Computed values

| compound | space group | case | functional | remark | result | experimental value |
|---|---|---|---|---|---|---|
| Cr4NbGa3 | I4/mmm | - | GGA-PBEsol | - | ΔEf 0.03 eV atom⁻¹ | - |
| AmCl2 | P21/c | - | HSE | - | calculated VBM–CBM gap 2.15 eV | - |
| tetragonal TiRh | - | -3% axial strain in the [001] direction | GGA-PBEsol | doubtful: the average over energy may be far from the value at the Fermi level itself, and can even change the other way | mean density of states in a window of roughly ±0.2 eV centred on EF 1.304 states/eV per atom | - |
| In8P3Sb5 | P3m1 | - | BEEF-vdW | - | V/N 33.3 A^3/atom | - |
| Hf3Ga2 | P4/mbm | +1% biaxial strain in the (001) plane | r²SCAN | - | mean density of states in a window of roughly ±0.2 eV centred on EF 0.993 states/eV per atom; E(ε) − E(0) 1.625 meV per atom; average in-plane stress (tensile positive) 0.896 GPa | - |
| Fe2Sb3 | R-3c | -0.75% biaxial strain in the (0001) plane | GGA-PBEsol | - | V/N 18.6 A^3/atom | - |
| YScO3 | Pnma | -3% uniaxial strain along [001], other dimensions held | evGW0@r²SCAN | - | strong optical absorption onset E_onset at 10 μm⁻¹ 7.595 eV; reflectivity at 589 nm 10.35 %; RI at 589 nm 1.949; imaginary part of the refractive index at 589 nm 0.000; RI at 193 nm 2.290; imaginary part of the refractive index at 193 nm 0.000 | - |
| CsRbIn2Br4 | C2 | C2 ordering, 100% unlike pairs | GGA-PBEsol | - | V/N 39.0 A^3/atom | - |
| BaAg2SbSi | I4mm | - | r²SCAN-L | - | mean density of states in a window of roughly ±0.2 eV centred on EF 0.265 states/eV per atom | - |
| Li3NpO4 | Fmmm | - | GGA-PBEsol | - | ΔEf -2.45 eV atom⁻¹ | - |
| NbWZr2S8 | P3m1 | at a pressure of 1.5 GPa | r²SCAN+D3(BJ)-ATM | - | V/N 20.0 A^3/atom | - |
| PbCuPt2O6 | Cmmm | - | PBEsol+SOC | - | magnetization M 0.05 μB/atom | - |
| ZrNi2Sb2 | I4/mmm | - | HSE | - | calculated VBM–CBM gap 0.00 eV | - |
| C7H8Cl2O4 | C2 | at a pressure of 4 GPa | HSE06+D3 | - | a-axis length 13.56 angstrom; lattice parameter b 8.458 angstrom; c lattice constant 9.171 angstrom; theoretical density 1.921 g cm⁻³; ⟨dNN⟩ 1.213 angstrom; minimum first-shell coordination distance d_min of Cl 1.734 angstrom | C7H8Cl2O4 (C2): a = 14.253, b = 8.979, c = 9.711 Å (single crystal, 100 K, single-crystal X-ray diffraction, on the paper's own axes) |
| Mn4VFeGe2N2 | I422 | - | r²SCAN | doubtful | magnetization M 1.05 μB/atom | - |
| Pb4GeS2Se3 | R-3m | - | HSE | doubtful | electron effective mass 0.15 m₀ | - |
| Ta2Ir5RuSi4 | I4/mmm | - | LDA (VWN) | - | mean density of states in a window of roughly ±0.4 eV centred on EF 0.444 states/eV per atom | - |
| Hf2MnCo3 | R-3m | (0001) biaxial strain, ε = -1.5% | PBEsol+DMFT | - | max. long-lived d moment (PM state) 1.512 Bohr magnetons; largest instantaneous d-shell moment m_inst 2.428 Bohr magnetons; quasiparticle mass renormalisation 2.151 | - |
| chalcopyrite CuInS2 | I-42d | - | r²SCAN+D3(BJ) | doubtful: it includes the strain energy of another functional's geometry | ΔEf -0.68 eV atom⁻¹ | formation enthalpy = -221.7 kJ/mol |
| Hg2Sn2P3Sb | C2 | - | HSE | - | calculated VBM–CBM gap 0.00 eV | - |
| TaMnNi5Rh | Pmmm | +0.8% axial strain in the [010] direction | DFT-LDA | - | magnetization M 0.50 μB/atom | - |
| rock-salt NiO | - | collinear AFM, moments changing sign from one (111) plane to the next | GGA-PBEsol | - | theoretical density 7.095 g cm⁻³; ⟨dNN⟩ 2.060 angstrom | NiO (Fm-3m): density = 6.67 g/cm³ (slightly nickel-deficient) |
| Sn4Ge2Se3Te3 | P2/m | at a pressure of 2 GPa | HSE | - | calculated VBM–CBM gap 0.00 eV | - |
| MgCdCl2 | C2/m | - | vdW-DF-C09 | - | lowest zone-center optical phonon frequency (negative if imaginary) 39.17 cm⁻¹ | - |
| Ga8P7As | Fmm2 | - | PBEsol+D3 | - | calculated minimum direct energy gap 1.475 eV | - |
| YNiO2 | P4/mmm | cell parameters taken from LaNiO2 | r²SCAN | doubtful | polycrystalline shear modulus in the Voigt-Reuss-Hill approximation 41.07 GPa; isotropic Young's modulus in the Voigt–Reuss–Hill (VRH) scheme 108.3 GPa; elastic constant C11 246.3 GPa; elastic constant C12 115.5 GPa; elastic constant C13 7.51 GPa; elastic constant C33 184.7 GPa | - |
| Nb2TiMo | P4/mmm | - | v2-sregTM | - | mean density of states in a window of roughly ±0.2 eV centred on EF 1.339 states/eV per atom; mean carrier speed at the Fermi energy 3.832 10⁵ m/s | - |
| Cs4RbAuO2Te | P4/mmm | - | r²SCAN | - | polycrystalline shear modulus in the Voigt-Reuss-Hill approximation 8.60 GPa; isotropic Young's modulus in the Voigt–Reuss–Hill (VRH) scheme 22.59 GPa; elastic constant C11 35.66 GPa; elastic constant C12 8.34 GPa; elastic constant C13 12.64 GPa | - |
| Hf6CrSn2 | P-62m | - | MS1 | - | V/N 20.5 A^3/atom | - |
| Ta2SiC | P63/mmc | - | PET-MAD-S 1.6 (machine-learned potential) | - | lowest zone-center optical phonon frequency (negative if imaginary) 72.87 cm⁻¹ | - |
| MoRu3 | Pmm2 | -1% axial strain in the [010] direction | GGA-PBEsol | - | V/N 13.7 A^3/atom | - |
| Na2AgBiS4 | P-42c | P-4 ordering, 67% unlike pairs | AM05 | doubtful: it includes the strain energy of another functional's geometry | energy difference ΔE with respect to the I-4 ordered configuration 36.73 meV per atom | - |